Calculated properties

orthorhombic PbBi₂S₄ (Pnma) | revPBE (remark: it relaxed far from the starting structure) | volume 28.2 Å³ per atom [experimental value: volume = 25.19 Å³/atom (diffraction)]
orthorhombic Bi₂Ga₄O₉ (Pbam) | BLYP | volume 14.2 Å³ per atom [experimental value: volume = 11.97 Å³/atom (293 K, diffraction)]
Fe2P-type Pt₂Ge (P6̄2m) | PET-OMat (a learned potential that was trained on PBE), at its own relaxed structure and not DFT's | volume 15.9 Å³ per atom
δ-YH2 (Fm-3m) | MS2 | volume 11.6 Å³ per atom [experimental value: volume = 11.71 Å³/atom (diffraction)]
Bi4O3(BO3)2 (P21/c) | r2SCAN+D3 | volume 13.4 Å³ per atom [experimental value: volume = 13.55 Å³/atom (diffraction)]
hematite (Fe₂O₃) | vdW-DF2 | volume 10.6 Å³ per atom [experimental value: volume = 10.04 Å³/atom (diffraction)]
α-K₂Hg₃Sn₂S₈ | DFT-r2SCAN | volume 28.3 Å³ per atom [experimental value: volume = 27.20 Å³/atom (293 K, diffraction)]
trigonal Ca(OH)₂ (P3̄m1) | r2SCAN0 | volume 10.7 Å³ per atom [experimental value: volume = 11.04 Å³/atom (diffraction)]
CdI2-type VCl₂ | rev-vdW-DF2 | volume 20.5 Å³ per atom
trigonal Cs₃Bi₂I₆Cl₃ (P3̄m1) | DFT-PBEsol | volume 41.2 Å³ per atom
σ-Ta₂Al | revTPSS | volume 16.7 Å³ per atom
pyrochlore Yb₂Ti₂O₇ | r2SCAN+D4 | volume 11.3 Å³ per atom [experimental value: volume = 11.48 Å³/atom (293 K, diffraction)]
tetragonal Ni₂B (I4/mcm) | vdW-DF3-opt2 | volume 8.7 Å³ per atom [experimental value: volume = 8.82 Å³/atom (diffraction)]
cubic Nb₃Au (Pm3̄n) | vdW-DF-cx | volume 17.4 Å³ per atom [experimental value: volume = 17.66 Å³/atom (diffraction)]
monoclinic BiVO₂(SeO₃)₂ (P2₁/c) | LAK | volume 14.3 Å³ per atom [experimental value: volume = 13.71 Å³/atom (293 K, diffraction)]
orthorhombic Cr₃B₄ (Immm) | MACE-MPA-0 (a learned potential that was trained on PBE), at its own relaxed structure and not DFT's | volume 7.9 Å³ per atom [experimental value: volume = 8.20 Å³/atom (diffraction)]
monoclinic K₂CuIn₃Se₆ (C2/c) | optB86b-vdW | volume 29.3 Å³ per atom [experimental value: volume = 28.88 Å³/atom (293 K, diffraction)]
rhombohedral CrF₃ (R3̄c) | r2SCAN+D4 | volume 11.5 Å³ per atom
tetragonal Ba₄Ga₄SnSe₁₂ (P4̄2₁c) | DFT-PBE | volume 30.2 Å³ per atom [experimental value: volume = 28.69 Å³/atom (153 K, diffraction)]
rock-salt VN | PBE+D3 | volume 8.5 Å³ per atom [experimental value: volume = 8.77 Å³/atom (diffraction)]
cubic CeB₆ (Pm3̄m) | r2SCAN+rVV10 | volume 10.0 Å³ per atom [experimental value: volume = 10.12 Å³/atom (165 K, diffraction)]
α-V2O5 (Pmmn) | DFT-r2SCAN | volume 12.7 Å³ per atom [experimental value: volume = 12.91 Å³/atom (diffraction)]
penroseite (NiSe₂) | DFT-PBEsol | volume 16.5 Å³ per atom [experimental value: volume = 17.65 Å³/atom (diffraction)]
spinel Si₃N₄ | r2SCAN+D4 | volume 8.2 Å³ per atom [experimental value: Si3N4 (P63/m): volume = 10.42 Å³/atom (diffraction)]
transjordanite (Ni₂P) | rVV10 | volume 11.4 Å³ per atom [experimental value: volume = 11.17 Å³/atom (diffraction)]
EuGe2-type SrGe₂ | DFT-r2SCAN | volume 25.4 Å³ per atom [experimental value: volume = 25.11 Å³/atom (diffraction)]
cubic Nd₃Te₄ (I4̄3d) | r2SCANh | volume 31.1 Å³ per atom [experimental value: volume = 29.95 Å³/atom (diffraction)]
tetragonal Ca₁₂Al₁₄O₃₃ (I4̄) | DFT-HSE06 | volume 14.6 Å³ per atom
orthorhombic EuCdGeS₄ (Ama2) | revPBE+D3 | volume 22.7 Å³ per atom
Zn2P2S6 (C2/m) | vdW-DF3-opt2 | volume 19.7 Å³ per atom
luberoite (Pt₅Se₄) | DFT-r2SCAN | volume 18.8 Å³ per atom [experimental value: volume = 18.35 Å³/atom (diffraction)]
galaxite (MnAl₂O₄) | vdW-DF3-opt2 | volume 9.9 Å³ per atom